PET-MAD-S 1.6 (machine-learned potential) gives a sheet of BN (+2.4% uniaxial strain along a shortest lattice vector, other dimensions held) a lowest q = 0 optical phonon frequency ν$_{opt}$ (minus sign if imaginary) of 705.2 1/cm. DFT-PBE predicts that Be$_3$GaPBi$_2$ in P$\bar{6}$m2 has a D$_{calc}$ of 6.330 g/cm^3, an average distance from each atom to its closest neighbor of 2.399 Å, an a-axis lattice constant of 3.819 Å, a unit cell dimension c of 11.34 Å and a mean Ga-site bond distance (CN = 12) of 3.478 Å. HSE06@PBE gives NaGe$_3$P$_3$ in Pmc2$_1$ a calculated band-gap energy of 1.63 eV. Measurements on it find a band gap of 2.06 eV (powder, diffuse reflectance). WC predicts that Hf$_3$ZrO$_8$ in P$\bar{1}$ has a calculated band-gap energy of 4.35 eV. DFT-PBEsol predicts that AgGaSeTe in Cm has an atomic volume of 22.1 A^3/atom. DFT-PBE gives MgCdTe$_2$ in P3m1 a calculated direct gap E$_g$,dir of 1.243 eV. PET-OMAD-S+D3(BJ) (machine-learned potential) predicts that YSc2N3 in P-3m1 (+0.8% uniaxial strain along [1-100]) has an energy difference ΔE with respect to the unstrained lattice of 0.834 meV per atom and a uniaxial stress (tension positive) of 2.803 GPa. SevenNet-0 (machine-learned potential) gives LaErPAs in R3m (+1% uniaxial strain along [0001]) an energy difference ΔE with respect to the unstrained lattice of 0.588 meV per atom and a uniaxial stress (tension positive) of 0.737 GPa.